DFT (r2SCAN) predicts that strontium zirconium trioxide (space group C2/m) has an average ε∞ of 3.749 and a static refractive index n(0) averaged over directions of 1.936.

DFT (r2SCAN) predicts that La₄Se₃O₄ (space group Amm2) ((010) plane strained biaxially by -2.4%) (remark: doubtful: the k-mesh, or the interpolation on it, may be too coarse) has an average ε∞ of 8.763.

DFT-PBEsol predicts that scandium(III) nitride (space group P6₃/mmc) (lattice parameters set to YN values) (remark: doubtful) has an average ε∞ of 8.010 and a static refractive index n(0) averaged over directions of 2.830. Experimentally, ScN (Fm-3m) has an electronic permittivity of 8.3 (film, spectroscopic ellipsometry). Experimentally, unstrained ScN (Fm-3m) has a refractive index of 2.46.

LDA+U gives Zn2SnSiO6 (space group R3) (+3.6% biaxial strain in the (11-20) plane) an average ε∞ of 4.482 and a static refractive index n(0) averaged over directions of 2.117.

DFT-PBEsol gives β′-MoO3 (space group P21/c) (+1% biaxial strain in the (001) plane) (remark: doubtful) an average ε∞ of 6.101 and a static refractive index n(0) averaged over directions of 2.470. In experiments on unstrained MoO3 (Pnma), the electronic permittivity is 5 (300 K, average over directions) and the refractive index is 2.3.

DFT-PBEsol gives Mg2HgZn2Se5 (space group I-4m2) (at 1 GPa) (remark: doubtful) an average ε∞ of 7.031 and a static refractive index n(0) averaged over directions of 2.652.

r2SCAN+D4 gives the calcium lanthanum oxide Ca₃La₄O₉ (space group R32) an average ε∞ of 3.829, a static refractive index n(0) averaged over directions of 1.957 and an optical birefringence (extraordinary minus ordinary) of -0.014.

DFT (r2SCAN) gives ordered Sr₀.₅Ca₀.₅BiBS₄ (space group Cm) an average ε∞ of 5.556 and a static refractive index n(0) averaged over directions of 2.357.

DFT-PBEsol gives ordered Mg₀.₅Cd₀.₅Se₀.₇₅S₀.₂₅ (space group P1) (remark: doubtful) an average ε∞ of 6.475 and a static refractive index n(0) averaged over directions of 2.545.

DFT-PBEsol predicts that the barium hafnium titanium oxide Ba₃HfTi₂O₉ (space group P3̄m1) has an average ε∞ of 5.923, a static refractive index n(0) averaged over directions of 2.434 and an optical birefringence (extraordinary minus ordinary) of -0.009.

r2SCAN+D3(BJ)-ATM predicts that ordered Cs₀.₅Rb₀.₅SnBr₃ (space group R32) (remark: doubtful) has an average ε∞ of 5.458 and a static refractive index n(0) averaged over directions of 2.336.

DFT (r2SCAN) gives Ba₂SeS₂ (space group C2/m) an average ε∞ of 5.570 and a static refractive index n(0) averaged over directions of 2.360.